Simulation summary

[PET-MAD-S 1.6 (machine-learned potential)] ordered TiSi0.625Ge0.375 (space group No. 10), (001) biaxial strain, ε = +4.5%: volume = 15.7 Å³ per atom
[PBE] B2 cobalt monoaluminide (space group No. 221): volume = 11.6 Å³ per atom
[PET-MAD-S 1.6 (machine-learned potential)] Ga2InP2As (space group No. 44): volume = 22.8 Å³ per atom
[PBEsol] Cs4Au6S5 (space group P31m): volume = 32.2 Å³ per atom; vs experimental value: volume 32.04 Å³/atom (diffraction)